DFT results

## triclinic Au2CdZn3AlGaS8 [P1]
BLYP+D3 results
calculated Eg^dir: 1.472 eV

## hexagonal SiGe [P-6m2], (0001) in-plane biaxial strain of -0.5%
DFT-PBEsol results
calculated Eg^dir: 0.540 eV

## tetragonal Ti2SiGeO8 [I-4m2]
DFT-HSE06 results
calculated Eg^dir: 4.393 eV

## NaAgSe [Cmme]
DD-RSH-CAM results
calculated Eg^dir: 3.971 eV

## hexagonal CdS, under uniaxial strain of +3% in the [0001] direction, other dimensions fixed
DFT-HSE06 results
calculated Eg^dir: 1.853 eV
experiment: unstrained CdS (greenockite, P63mc): band gap = 2.4 eV

## InGaN2 [I-42d], -1% biaxial strain in the (001) plane
DFT-HSE06 results
calculated Eg^dir: 1.557 eV
experiment: In0.5Ga0.5N (alloy, wurtzite, P63mc): band gap = 1.75 eV (film, 295 K, optical absorption)

## cubic HfAuGa [F-43m]
MS2 results
calculated Eg^dir: 0.887 eV

## scheelite LuVO4
DFT-HSE06 results
calculated Eg^dir: 4.135 eV
experiment: LuVO4 (I41/amd): band gap = 3.87 eV (luminescence excitation spectra)

## monoclinic Na2LuScSeS3 [Pm]
PBE0 results
calculated Eg^dir: 3.416 eV

## orthorhombic K4PdPtH4 [Cmmm]
DFT-r2SCAN results
calculated Eg^dir: 1.275 eV

## orthorhombic Li2O [Pnma]
DFT-r2SCAN results
calculated Eg^dir: 6.577 eV

## BAl3P3As [Pmm2]
DFT-r2SCAN results
calculated Eg^dir: 1.091 eV

## BeBiO3 [R3]
DFT-PBEsol results
calculated Eg^dir: 1.121 eV

## cubic Au3TaTe4 [P-43m]
DFT (LDA) results
calculated Eg^dir: 1.322 eV

## monoclinic RhAs2 [P2_1/c]
evGW0@r²SCAN results
calculated Eg^dir: 1.006 eV
experiment: optical gap = 1.15 eV (powder, 298 K, diffuse reflectance)

## cubic TlPN2 [Fd-3m], in the unit cell of CsPN2
DFT-HSE06 results
calculated Eg^dir: 2.021 eV

## tetragonal Cs2PtF4Cl2 [I4/mmm]
WC results
calculated Eg^dir: 1.753 eV

## tetragonal Pb4SeTe3 [P4/mmm]
LC-ωPBE results
calculated Eg^dir: 4.671 eV

## orthorhombic GaAl2As3 [Imm2], at 2 GPa
SCAN results
calculated Eg^dir: 2.003 eV

## tetragonal K2CaGeO4 [I-4]
DD-r²SCANH results
calculated Eg^dir: 7.220 eV

## α-N [Pa-3], at 4.5 GPa
DD-r²SCANH results
calculated Eg^dir: 13.02 eV
experiment: N2 (Pa-3): optical gap = 8.5 eV (film, 6 K, VUV absorption)

## monoclinic Na2TlInBr4 [P2/m]
DFT-HSE06 results
calculated Eg^dir: 3.445 eV

## orthorhombic K4SiGeP4 [I222]
DFT-HSE06 results
calculated Eg^dir: 2.286 eV

## cinnabar-type HgSe, under biaxial strain of +3% in the (11-20) plane, other dimensions fixed
HSE06+D3(BJ) results
calculated Eg^dir: 1.545 eV
ΔE vs. the undeformed cell: 9.627 meV/atom
⟨σ∥⟩ (tension positive): 1.785 GPa
experiment: unstrained HgSe (F-43m): band gap = 0.0 eV (zero-gap material)

## orthorhombic Li2CdGeSe2Te2 [Fmm2], (010) in-plane biaxial strain of +2%
DFT-r2SCAN results
calculated Eg^dir: 0.860 eV

## rhombohedral LaAlO3 [R-3c], uniaxial strain ∥ [11-20]: +2%
WC results
calculated Eg^dir: 3.582 eV
experiment: unstrained LaAlO3 (perovskite, R-3c): band gap = 5.6 eV

## trigonal Na3In2GaO6 [P-31m], uniaxial strain ∥ [0001]: +2%
optB88-vdW results
calculated Eg^dir: 2.172 eV

## tetragonal AgGa2PTe2 [I-4m2]
DFT-HSE06 results
calculated Eg^dir: 0.959 eV

## BeGeAs2 [I-42d]
evGW0@r²SCAN results
calculated Eg^dir: 1.752 eV

## rhombohedral NaAgF6 [R-3], under uniaxial strain of +2% in the [1-100] direction, other dimensions fixed
evGW@r²SCAN results
calculated Eg^dir: 6.861 eV

## CaPdTe [F-43m]
QSGW results
calculated Eg^dir: 0.901 eV

## tetragonal ZnAl2Se4 [I-42m]
LC-ωPBE results
calculated Eg^dir: 7.788 eV
experiment: ZnAl2Se4 (I-4): band gap = 3.52 eV (13 K, optical energy gap)